{"compound": "CeTh2O4Se2", "space_group": "I4mm", "method": "DFT (r2SCAN)", "formation enthalpy [eV atom⁻¹]": -3.4}
{"compound": "rhombohedral ClHg3S4Sb", "space_group": "R3, No. 146", "method": "r2SCAN+rVV10", "ρ [g/cm3]": 6.25, "energy relative to the most stable decomposition products [meV atom⁻¹]": 94, "cohesive energy E_c [eV atom⁻¹]": 2.37}
{"compound": "AgI", "space_group": "F-43m", "method": "r2SCAN, of the electrons alone, at long wavelengths", "optical birefringence": 0.000, "RI": 2.171, "experimental value": "refractive index 2.22 (sphalerite, at 589 nm); AgI (iodyrite, P63mc): size of the birefringence 0.01 (single crystal, at 589 nm)"}
{"compound": "trigonal C2NTi2W", "space_group": "P-3m1, No. 164", "method": "DFT (r2SCAN)", "ρ [g/cm3]": 8.81, "energy relative to the most stable decomposition products [meV atom⁻¹]": 80, "cohesive energy E_c [eV atom⁻¹]": 7.20, "N(E_F) [per eV per atom]": 0.37}
{"compound": "monoclinic GeI5La4", "space_group": "C2/m, No. 12", "method": "DFT (PBEsol)", "ρ [g/cm3]": 5.66, "N(E_F) [per eV per atom]": 0.49}
{"compound": "tetragonal N2SrTi", "space_group": "P4/nmm, No. 129", "method": "DFT (r2SCAN)", "ρ [g/cm3]": 4.68, "energy relative to the most stable decomposition products [meV atom⁻¹]": -134, "cohesive energy E_c [eV atom⁻¹]": 5.62}
{"compound": "monoclinic AgF5Mg", "space_group": "C2/c, No. 15", "method": "DFT (r2SCAN)", "cell volume per atom [Å^3/atom]": 13}
{"compound": "B2 GaNi", "space_group": "Pm-3m, No. 221", "system": "compare: structure", "method": "DFT (LDA)", "DFT-LDA atomic volume [Å^3/atom]": 11.46, "LDA formation energy [eV atom⁻¹]": -0.427, "experimental value": "volume 12.09 Å³/atom (diffraction), formation enthalpy -91 kJ/mol, or -0.47 eV/atom (B2)"}
{"compound": "orthorhombic CsF2PS2", "space_group": "Amm2, No. 38", "method": "r2SCAN+rVV10", "cell volume per atom [Å^3/atom]": 26}
{"compound": "rhombohedral AsBr3Sn3", "space_group": "R3m, No. 160", "method": "r2SCAN+rVV10", "ρ [g/cm3]": 5.00, "energy relative to the most stable decomposition products [meV atom⁻¹]": 131, "cohesive energy E_c [eV atom⁻¹]": 2.99}
{"compound": "LiTlI", "space_group": "P4/nmm", "method": "DFT (r2SCAN)", "ρ [g/cm3]": 6.28, "energy relative to the most stable decomposition products [meV atom⁻¹]": 89, "cohesive energy E_c [eV atom⁻¹]": 2.48, "N(E_F) [per eV per atom]": 0.20}
{"compound": "orthorhombic I3InTl2", "space_group": "Cmmm, No. 65", "method": "hybrid DFT (HSE06)", "computed direct gap E_g^dir [eV]": 1.61}
{"compound": "monoclinic AsCd3I3", "space_group": "Pm, No. 6", "method": "r2SCAN+rVV10", "magnetization M [Bohr magnetons per atom]": 0.0}
{"compound": "YCu2", "space_group": "Imma", "method": "r2SCAN, from the optical spectrum", "intraband plasma energy ħω_p [eV]": 4.32}
{"compound": "monoclinic AuO8RbSe2", "space_group": "C2/m, No. 12", "method": "r2SCAN+rVV10", "formation enthalpy [eV atom⁻¹]": -0.8}
{"compound": "orthorhombic In5Sn3", "space_group": "Cmcm, No. 63", "method": "DFT (r2SCAN)", "ρ [g/cm3]": 6.03, "cohesive energy E_c [eV atom⁻¹]": 2.68, "N(E_F) [per eV per atom]": 0.293}